First-principles data

Q: What does rev-vdW-DF2 give for Ga3B3N4P2 (space group P3m1)?
A: The electronic density of states near the Fermi level (within about 0.4 eV) is 0.238 states/eV per atom.

Q: What does PET-OMAD-S (machine-learned potential) give for Sn$_{2}$GeSi (space group P3m1) (+1.5% equibiaxial strain in (0001), other strain components zero) (remark: without LO-TO splitting)?
A: The highest optical phonon frequency at Γ is 314 cm-1.

Q: What does SevenNet-l3i5 (machine-learned potential) give for ZrO2 (space group P42/nmc)?
A: The mean atomic volume is 12 A^3/atom.
Experimentally, ZrO2 (P42/nmc) has a volume of 11.13 Å³/atom (diffraction).

Q: What does PET-OMAD-S (machine-learned potential) give for In$_{2}$Ga$_{2}$NSb$_{3}$ (space group R3m)?
A: The E$_{form}$ is 0.2 eV atom⁻¹.

Task: estimate the RPBE result for LaPdCu$_{4}$ (space group R3m).
Answer: electronic density of states near the Fermi level (within about 0.2 eV) 0.505 states/eV per atom

Q: What does DFT (LDA) give for Sc$_{4}$InN$_{5}$ (space group R$\bar{3}$m) (remark: without LO-TO splitting)?
A: The highest optical phonon frequency at Γ is 651 cm-1.

Q: What does PBE+D3(BJ) give for LuGa$_{3}$O$_{6}$ (space group Cm) (remark: doubtful: it includes the strain energy of another functional's geometry)?
A: The E$_{form}$ is -2.3 eV atom⁻¹.

Q: What does DFT (LDA) give for MnPtGa (space group P63/mmc) (-2.4% biaxial strain in the (0001) plane)?
A: The calculated VBM–CBM gap is 0.0 eV.

Task: estimate the DFT-r2SCAN result for Ge$_{2}$SbInTe$_{5}$ (space group P3m1) ((0001) biaxial strain, ε = -1.2%).
Answer: electronic density of states near the Fermi level (within about 0.4 eV) 0.247 states/eV per atom

Task: estimate the DFT-PBE result for B2 PdAl.
Answer: E$_{form}$ -0.9 eV atom⁻¹
In experiments on PdAl (phase not stated), the formation enthalpy is -39 kcal/mol (298 K).

Q: What does DFT-PBEsol give for HfSiC2 (space group P3m1) (+2% uniaxial strain along [0001], other dimensions held)?
A: The directional harmonic mean hole mass ⟨1/m$_{h}$*⟩⁻¹ is 0.683 m₀, the strain-induced change in total energy is 3.765 meV per atom and the stress along the uniaxial loading direction (positive for tension) is 4.840 GPa.

Task: estimate the WC result for W$_{3}$SeO$_{12}$ (space group Pmm2).
Answer: calculated VBM–CBM gap 0.5 eV

Task: estimate the DFT-PBEsol result for a sheet of MoReS4 (remark: doubtful: it includes the strain energy of another functional's geometry).
Answer: E$_{form}$ -0.6 eV atom⁻¹

Q: What does PET-MAD-S 1.6 (machine-learned potential) give for VMoSe$_{5}$ (space group I4mm)?
A: The lowest Γ-point phonon frequency excluding acoustic modes (imaginary reported as negative) is 24.17 cm-1.

Task: estimate the TPSS result for YNi$_{4}$B (space group P6/mmm) ((10$\bar{1}$0) biaxial strain, ε = +3.6%).
Answer: electronic density of states near the Fermi level (within about 0.4 eV) 0.606 states/eV per atom

Task: estimate the SevenNet-l3i5 (machine-learned potential) result for CoGa3 (space group P42/mnm).
Answer: mean atomic volume 16 A^3/atom
Experimentally, it has a volume of 15.33 Å³/atom (diffraction).

Task: estimate the rev-vdW-DF2 result for Ga3AlB2N6 (space group Amm2) (remark: doubtful).
Answer: directional harmonic mean hole mass ⟨1/m$_{h}$*⟩⁻¹ 0.499 m₀

Task: estimate the MACE-MPA-0 (machine-learned potential) result for eskolaite (Cr$_{2}$O$_{3}$).
Answer: mean atomic volume 10 A^3/atom
When it is measured, the volume is 9.62 Å³/atom (diffraction).

Task: estimate the DFT (LDA) result for KLiSe$_{2}$ (space group P6$_{3}$/mmc).
Answer: directional harmonic mean hole mass ⟨1/m$_{h}$*⟩⁻¹ 0.815 m₀

Q: What does PET-OMat-S (machine-learned potential) give for FeMo2 (space group P-3m1) (P-3m1 order with 67% unlike pairs)?
A: The E$_{form}$ is 0.2 eV atom⁻¹.

Task: estimate the DFT (LDA) result for ScCu2GaO4 (space group P-3m1).
Answer: static k value 12

Task: estimate the DFT-PBE result for Be$_{3}$GaPBi$_{2}$ (space group P$\bar{6}$m2).
Answer: electronic density of states near the Fermi level (within about 0.2 eV) 0.262 states/eV per atom

Q: What does rev-vdW-DF2 give for WMoTe$_{4}$ (space group P$\bar{3}$m1)?
A: The mean atomic volume is 26 A^3/atom.

Q: What does vdW-DF-cx give for LaYAl$_{2}$O$_{6}$ (space group R32)?
A: The mean atomic volume is 11 A^3/atom.